| Crystal | Symmetry | Theory | Magnetization M [Bohr magnetons per atom] | experiment |
|---|---|---|---|---|
| Y2Sc2Si2O | I4/mmm | r2SCAN meta-GGA | 0.23 | - |
| Sc3MgO | Cm, monoclinic | r2SCAN meta-GGA | 0.19 | - |
| FeNi2 | Cm | r2SCAN meta-GGA | 1.43 | FeNi2 (alloy, Fm-3m): saturation moment per atom = 1.444 μB (2 K, SQUID) |
| Ca2RhSnO6 | P2_1/c, monoclinic | r2SCAN meta-GGA | 0.00 | - |
| Na2SrPuBr8 | P2/m | r2SCAN+U | 0.33 | - |
| Mg13Mn | C2/m, monoclinic | r2SCAN meta-GGA | 0.00 | - |
| Ni4RhCu3 | P2/c | r2SCAN meta-GGA | 0.40 | - |
| Cs2HgNpBr6 | Pmmn, orthorhombic | r2SCAN+U | 0.00 | - |
| CsEuSiS4 | P212121 | r2SCAN+rVV10 | 0.86 | - |
| Sc9ZrAl2 | P4/mmm, tetragonal | r2SCAN meta-GGA | 0.00 | - |
| Sr3AlO | Pm-3m | r2SCAN+rVV10 | 0.00 | - |
| Bi3MgZn2O8 | P-1, triclinic | r2SCAN meta-GGA | 0.04 | - |
| BaIr(PO4)2 | C2/m, monoclinic | r2SCAN meta-GGA | 0.00 | - |
| Mo3Co3C | Fd-3m | r2SCAN meta-GGA | 0.83 | - |
| titanium dichloride | Pc, monoclinic | r2SCAN+U+rVV10 | 0.00 | - |
| Ca3EuSb2O | I4mm, tetragonal | r2SCAN+rVV10 | 1.00 | - |
| CrPd9Zn2 | P4/mmm, tetragonal | r2SCAN meta-GGA | 0.00 | - |
| Ti9Zn2Al | P4/mmm | r2SCAN meta-GGA | 0.00 | - |
| K3PuNb2O9 | P-3m1 | r2SCAN meta-GGA | 0.00 | - |
| ZrCrGe | Pnma, orthorhombic | r2SCAN meta-GGA | 0.00 | - |
| Tc2O3F2 | P-1 | r2SCAN meta-GGA | 0.00 | - |
| La4Bi2N | I4/mmm, tetragonal | r2SCAN+rVV10 | 0.29 | - |
| MgCo3O(PO4)3 | P-1 | r2SCAN+U | 0.00 | - |
| Cs3La2NpS6 | C2/m, monoclinic | r2SCAN+rVV10 | 0.00 | - |